TiSiO4 (Cmmm) | PBEsol+U | hole mass (harmonic mean over directions) 1.599 m_e
trigonal AgCuCl$_2$ (No. 156), (0001) in-plane biaxial strain of +2.4% | AM05 | volume 23.0 Å³/atom
trigonal WSSe (No. 156), (0001) in-plane biaxial strain of +0.8% | HSE06@PBE | calculated band gap 1.08 eV [experiment: WSSe (P3m1): optical gap 1.89 eV (film, 1 layer, 4 K, reflectance contrast and photoluminescence)]
KLi7O4 (P-43m) | MACE-MPA-0 (machine-learned potential) | volume 10.2 Å³/atom
hexagonal BaGeO$_3$ (No. 186) | DFT-PBE | hole mass (harmonic mean over directions) 2.194 m_e | energy relative to the P63/mmc structure -1.11 meV/atom
trigonal SnGe$_2$ (No. 156) | DFT (LDA) | elastic constant C33 128.6 GPa | elastic constant C44 36.72 GPa
monoclinic ordered W$_{0.5}$Mo$_{0.5}$S$_2$ (No. 6) | HSE03 | calculated band gap 1.22 eV [experiment: W0.5Mo0.5S2 (alloy, P63/mmc): band gap 1.4 eV (photoluminescence at ambient conditions)]
trigonal GaAl$_2$PAs$_2$ (No. 156), under uniaxial strain of -1.5% in the [0001] direction | DFT-PBE (remark: without LO-TO splitting) | highest zone-center phonon 399 cm-1
trigonal Al$_3$P$_2$As (No. 156), -2.4% equibiaxial strain in (0001), other strain components zero | GFN1-xTB (tight binding) | energy relative to the unstrained cell 14.11 meV/atom | mean in-plane stress, positive in tension -4.656 GPa
tetragonal W$_5$Co$_3$Pt$_2$ (No. 123) | DFT-PBE | formation energy -0.05 eV/atom
trigonal ordered Sn$_{0.2}$Si$_{0.8}$C (No. 156), +1.5% equibiaxial strain in (0001), other strain components zero | DFT-PBEsol | hole mass (harmonic mean over directions) 0.599 m_e | energy relative to the unstrained cell 7.817 meV/atom | mean in-plane stress, positive in tension 7.303 GPa
orthorhombic Pb$_2$SnTiO$_6$ (No. 25) | DFT-HSE06 | calculated band gap 3.09 eV
monoclinic YSc$_2$AlN$_4$ (No. 5), (100) in-plane biaxial strain of +1.5% | DFT-PBEsol (remark: doubtful: the gap is so narrow that the bands may be inverted) | electron effective mass 0.20 m_e
cubic CoPt (No. 221), pressurized to 6 GPa | revPBE | magnetic moment 1.17 μB/atom [experiment: CoPt (tetragonal, P4/mmm) at ambient pressure: saturation moment per atom 1.18 μB]
rhombohedral Pd$_2$Co$_3$ (No. 166) | MEAM (force field) | elastic constant C44 112.8 GPa
3R-MoS$_2$, (0001) in-plane biaxial strain of -1.5% | GW (G0W0 from PBE) | calculated smallest direct gap 2.510 eV